Computed values

## orthorhombic LaFeO3 in Pnma
r2SCANh results
lattice constant a: 5.565 Å
lattice constant b: 7.840 Å
lattice constant c: 5.539 Å
expt.: a = 5.56, b = 7.85, c = 5.56 Å (orthorhombic perovskite, 300 K, Pnma setting, neutron powder diffraction, on the paper's own axes)

## hexagonal Mn5Si3 in P63/mcm
r2SCANh results
lattice constant a: 7.022 Å
lattice constant c: 4.875 Å
expt.: a = 6.898, c = 4.802 Å (hexagonal D8_8)

## NiAs-type SnAu
MS2 results
lattice constant a: 4.368 Å
lattice constant c: 5.535 Å
expt.: a = 4.35, c = 5.55 Å (NiAs type (B8))

## defect chalcopyrite In2HgTe4
HSE06 results
lattice constant a: 6.353 Å
lattice constant c: 12.531 Å
expt.: a = 6.18, c = 12.3 Å

## SnTi2C MAX phase in P63/mmc
rVV10 results
lattice constant a: 3.195 Å
lattice constant c: 13.814 Å
expt.: a = 3.163, c = 13.675 Å

## monoclinic GaTe in C2/m
r2SCAN+rVV10 results
lattice constant a: 17.595 Å
lattice constant b: 4.084 Å
lattice constant c: 10.542 Å
cell angle β: 105.27 degrees
expt.: a = 17.404, b = 4.077, c = 10.456 Å (on the paper's own axes)

## C14 Laves phase Fe2Nb
r2SCAN+D4 results
lattice constant a: 4.878 Å
lattice constant c: 7.937 Å
expt.: a = 4.831, c = 7.882 Å (C14, 298 K)

## RuB2-type OsB2
HSE06+D3 results
lattice constant a: 2.827 Å
lattice constant b: 4.629 Å
lattice constant c: 4.043 Å
expt.: a = 4.673, b = 2.87, c = 4.079 Å (orthorhombic OsB2 type, single crystal, 100 K, Pmmn setting, single-crystal XRD, on the paper's own axes)

## Magnéli phase V4O7
AM05 results
lattice constant a: 5.380 Å
lattice constant b: 6.646 Å
lattice constant c: 7.052 Å
cell angle α: 63.93 degrees
cell angle β: 69.08 degrees
cell angle γ: 73.37 degrees
expt.: a = 5.504 Å (four-circle X-ray diffraction, on the paper's own axes)

## hexagonal close-packed Tm
revTPSS results
lattice constant a: 3.513 Å
lattice constant c: 5.457 Å
expt.: a = 3.538, c = 5.558 Å (hcp)

## In2Na2SiS6 in Cc
PBE0 results
lattice constant a: 12.037 Å
lattice constant b: 7.954 Å
lattice constant c: 12.345 Å
cell angle β: 108.12 degrees

## InSb2Se4Br in C2/m
optB88-vdW results
lattice constant a: 21.047 Å
lattice constant b: 4.066 Å
lattice constant c: 12.081 Å
cell angle β: 118.62 degrees
expt.: a = 20.772, b = 4.002, c = 11.939 Å (293 K, X-ray diffraction, on the paper's own axes)

## AlB2-type NbB2 in P6/mmm
optB86b-vdW results
lattice constant a: 3.105 Å
lattice constant c: 3.323 Å
expt.: a = 3.11, c = 3.268 Å (AlB2 type)

## tetragonal Zn3P2
HSEsol results
lattice constant a: 8.005 Å
lattice constant c: 11.275 Å
expt.: a = 8.097, c = 11.45 Å (tetragonal)

## ZnTm2BaO5 in Pnma
r2SCAN+rVV10 results
lattice constant a: 12.126 Å
lattice constant b: 5.622 Å
lattice constant c: 6.935 Å
expt.: a = 12.258, b = 5.684, c = 7.01 Å (diffraction, on the paper's own axes)

## Ba6Al4(B6O13)(B6O14)(BO3)2 in P-1
vdW-DF2 results
lattice constant a: 7.155 Å
lattice constant b: 14.158 Å
lattice constant c: 15.018 Å
cell angle α: 86.70 degrees
cell angle β: 88.88 degrees
cell angle γ: 83.57 degrees

## AuHf2 in I4/mmm
MS2 results
lattice constant a: 3.205 Å
lattice constant c: 11.530 Å
expt.: a = 3.231, c = 11.606 Å (X-ray powder diffraction)

## Pt2Ho in Fd-3m
optB88-vdW results
lattice constant a: 7.666 Å
expt.: a = 7.586 Å (diffraction)

## CuBaTeF in P4/nmm
HSE06+D3 results
lattice constant a: 4.357 Å
lattice constant c: 9.209 Å
expt.: a = 4.43, c = 9.371 Å (cell quoted from ICSD entry 245624)

## monoclinic ZrO2 in P21/c
r2SCAN+rVV10 results
lattice constant a: 5.128 Å
lattice constant b: 5.233 Å
lattice constant c: 5.290 Å
cell angle β: 99.14 degrees
expt.: a = 5.151, b = 5.212, c = 5.317 Å (high-resolution neutron powder diffraction, on the paper's own axes)

## pyrite FeS2 in Pa-3
RPBE results
lattice constant a: 5.447 Å
expt.: a = 5.42 Å (C2 (pyrite type), diffraction)

## BiTlTe2 in R-3m
HSE06 results
lattice constant a: 4.539 Å
lattice constant c: 23.891 Å
expt.: a = 4.527 Å (X-ray diffraction)

## GaPd in P213
r2SCAN results
lattice constant a: 4.915 Å
expt.: a = 4.897 Å (295 K, diffraction)

## gurimite (V2Ba3O8)
r2SCANh results
lattice constant a: 5.780 Å
lattice constant c: 21.299 Å
expt.: a = 5.762, c = 21.29 Å (Sr3(PO4)2 type, single crystal, X-ray diffraction)